Computed values

| crystal | symmetry | system | theory | remark | result | expt. |
|---|---|---|---|---|---|---|
| defect chalcopyrite HgIn2Te4 | I-4, No. 82 | - | revPBE+D3 | - | computed band gap 0.60 eV | band gap = 0.86 eV (defect chalcopyrite, 298 K, structure assignment uncertain) |
| tetragonal RhGa3 | P42/mnm, No. 136 | - | r²SCANh | - | ΔEf -0.51 eV per atom | formation enthalpy = -179.6 kJ/mol (powder, high-temperature direct synthesis calorimetry) |
| zircon-type TbVO4 | - | - | r²SCAN, Reuss's bound at 300 K | - | K0 136 GPa | bulk modulus = 122 GPa (zircon, powder, 300 K, high-pressure synchrotron XRD) |
| rock-salt SnTe | - | - | r²SCAN0 | negative for an imaginary frequency, so the structure is unstable in this method; without LO-TO splitting | highest Γ-point phonon frequency -71 1/cm | zone-centre TO phonon = 3.2 meV (rock salt, 4 K) |
| Pb5Ge3O11 | P3 | - | revTPSS | - | elastic tensor component C33 78.9 GPa; elastic tensor component C44 17.5 GPa; elastic tensor component C66 17.9 GPa | C33 = 93 GPa (298 K, ultrasonic pulse superposition), C44 = 22.3 GPa (298 K, ultrasonic), C66 = 21.1 GPa (298 K, ultrasonic) |
| rock-salt VN | Fm-3m, No. 225 | - | HSE | - | shear modulus of a randomly oriented polycrystal 197 GPa; isotropic Young's modulus 474 GPa; polycrystalline Poisson's ratio ν 0.205; elastic tensor component C11 645 GPa; elastic tensor component C12 79.9 GPa; elastic tensor component C13 79.9 GPa | shear modulus = 159 GPa (isotropic average), Young's modulus = 380 GPa (cubic, 298 K); VN (Fm-3m): Poisson's ratio = 0.256 (film, VRH average of measured elastic constants), C11 = 533 GPa (film, line-focus acoustic microscopy), C12 = 135 GPa (film, line-focus acoustic microscopy) |
| bixbyite Lu2O3 | - | - | GGA-PBEsol | - | elastic tensor component C33 242 GPa; elastic tensor component C44 80.3 GPa; elastic tensor component C66 80.3 GPa | - |
| rhombohedral LuFe2O4 | R-3m, No. 166 | - | optB88-vdW | - | computed band gap 0.00 eV | band gap = 0.5 eV (optical spectroscopy) |
| orthorhombic Tb4GaSbS9 | Aea2, No. 41 | - | r²SCAN0 | 4f levels left out | computed band gap 4.07 eV | band gap = 2.44 eV (orthorhombic) |
| SrBi2Nb2O9 | Cmc21 | - | revPBE+D3 | - | lattice parameter along the a axis 24.764 Å; lattice constant b 5.563 Å; lattice constant c 5.568 Å | a = 25, b = 5.506, c = 5.506 Å (diffraction, on the paper's own axes) |
| EuMg2Sb2 | P-3m1 | - | RPBE | - | lattice parameter along the a axis 4.778 Å; lattice constant c 7.800 Å | a = 4.686, c = 7.723 Å (trigonal CaAl2Si2-type, 300 K, powder XRD) |
| monoclinic K2CuGa3Se6 | C2/c, No. 15 | on the r2SCAN+rVV10 structure | GLLB-SC | - | computed band gap 2.74 eV | - |
| rhombohedral CsGeI3 | R3m, No. 160 | - | BEEF-vdW | - | computed band gap 1.39 eV | band gap = 1.6 eV |
| orthorhombic LiClO4 | Pnma, No. 62 | - | HSEsol | - | ΔEf -0.66 eV per atom | formation enthalpy = -380.7 kJ/mol (298 K) |
| kieserite-type FeSO4·H2O | - | - | RPBE | - | ΔEf -1.04 eV per atom | formation enthalpy = -1243 kJ/mol for FeH2SO5 (298.15 K, compiled experimental value) |
| rock-salt AgCl | Fm-3m | on the r2SCAN structure | GGA-PBEsol | on the structure from r²SCAN | high-frequency relative permittivity 5.33 | electronic permittivity = 3.92 (298 K) |
| tetragonal Zr2Ga | I4/mcm, No. 140 | - | HSE | - | total magnetic moment per atom 0.00 μB/atom | - |
| orthorhombic Ba2YCu4O8 | Cmmm, No. 65 | - | optB86b-vdW | - | elastic tensor component C33 189 GPa; elastic tensor component C44 15.8 GPa; elastic tensor component C66 54.8 GPa | - |
| C14 HfMn2 | P63/mmc, No. 194 | - | optB88-vdW | - | total magnetic moment per atom 0.37 μB/atom | - |
| A15 V3Si | Pm-3n | - | SCAN | - | ΔEf -0.48 eV per atom | formation enthalpy = -0.4014 eV/atom (cubic) |
| α-Bi2O3 | P21/c, No. 14 | - | r²SCAN+rVV10 | - | lattice parameter along the a axis 5.860 Å; lattice constant b 8.077 Å; lattice constant c 7.452 Å; β angle 112.79 ° | a = 5.849, b = 8.164, c = 7.504 Å (alpha, monoclinic, 300 K, synchrotron powder XRD, on the paper's own axes) |
| Nb5Ge3 | I4/mcm | - | revTPSS | - | lattice parameter along the a axis 10.135 Å; lattice constant c 5.104 Å | a = 10.14, c = 5.15 Å (W5Si3 type, phase composition given as NbGe0.54) |
| α-K2Hg3Sn2S8 | - | - | revPBE+D3 | - | V/N 26.6 Å³ per atom | volume = 27.20 Å³/atom (293 K, diffraction) |
| orthorhombic Rb3Ti3O(PO4)3(P2O7) | Pca21, No. 29 | - | r²SCAN | - | lattice parameter along the a axis 18.358 Å; lattice constant b 6.316 Å; lattice constant c 14.847 Å | a = 18.297, b = 6.304, c = 14.794 Å (orthorhombic, single crystal, 296.15 K, single-crystal XRD, on the paper's own axes) |
| ZrTe3O8 | Ia-3 | - | r²SCANh | - | high-frequency relative permittivity 4.10 | - |
| CrAs | Pnma | - | r²SCANh | - | K0 103 GPa | - |
| monoclinic Ni3Sn4 | C2/m, No. 12 | - | revPBE | - | elastic tensor component C33 151 GPa; elastic tensor component C44 57.1 GPa; elastic tensor component C66 42.6 GPa | - |
| tetragonal UB4 | P4/mbm, No. 127 | - | BEEF-vdW | - | spin contribution to the U magnetic moment 1.49 Bohr magnetons | - |
| beta-BeI2 | - | - | vdW-DF3-opt2 | - | V/N 32.0 Å³ per atom | volume = 33.01 Å³/atom (diffraction) |
| tetragonal ZnMn2O4 | I41/amd, No. 141 | - | B3LYP | - | V/N 11.1 Å³ per atom | volume = 10.80 Å³/atom (diffraction) |
| zinc-blende InP | F-43m, No. 216 | - | revPBE | - | elastic tensor component C33 82.8 GPa; elastic tensor component C44 40.4 GPa; elastic tensor component C66 40.4 GPa | C44 = 45.6 GPa |
| cubic KMnF3 | - | - | optB88-vdW | - | ΔEf -2.79 eV per atom | - |